Calculated properties

At the GGA-PBEsol level, the (11-20) surface of MgSiN2 [P3m1] (10.8 Å film) shows a theoretical band gap of 1.7 eV. In experiments on bulk MgSiN2 (Pna21), the band gap is 5.6 eV (X-ray emission and absorption).
At the HSE06@PBE level, the (11-20) surface of GaAl2PAs2 [P3m1] (7.9 Å film) shows a theoretical band gap of 1.8 eV.
At the r²SCAN0 level, rhombohedral InGaN2 [R-3m] shows a theoretical band gap of 2.8 eV. In the lab, In0.5Ga0.5N (alloy, wurtzite, P63mc) shows a band gap of 1.75 eV (film, 295 K, optical absorption).
At the LDA level, Ga6P2As3Sb [Cm] (remark: doubtful: the gap is so narrow that the bands may be crossed or inverted) shows a theoretical band gap of 0.1 eV.
According to GGA-PBE, trigonal AlBN2(11-20) [P3m1] (4.3 Å film) has a theoretical band gap of 1.9 eV.
According to LDA, monoclinic Mg3HgF8 [P2/m] has a theoretical band gap of 2.8 eV.
According to r²SCAN0+D4, monoclinic Hg3BiSbS2Cl8 [Cm] has a theoretical band gap of 4.7 eV.
At the TPSS level, rhombohedral Ga3AlO6 [R3] shows a theoretical band gap of 3.8 eV. As measured, Al0.5Ga1.5O3 (alloy, monoclinic beta, C2/m) has a band gap of 5.15 eV (film, XPS energy loss onset).
According to GGA-PBEsol, rhombohedral CdSnSb2(11-20) [R3m] (9.3 Å film) (remark: doubtful: the gap is so narrow that the bands may be crossed or inverted) has a theoretical band gap of 0.1 eV.
At the LDA level, monoclinic GeSi2N4(010) [P2_1/m] (5.9 Å film) shows a theoretical band gap of 1.6 eV.
According to HSEsol, baddeleyite-type titania(100) (4.7 Å film) has a theoretical band gap of 3.9 eV. Measurements on bulk TiO2 (phase not stated) find a band gap of 3.2 eV (bulk).
At the r²SCAN level, the (001) surface of Zn2C [P42/mnm] (8.2 Å film) shows a theoretical band gap of 0.0 eV.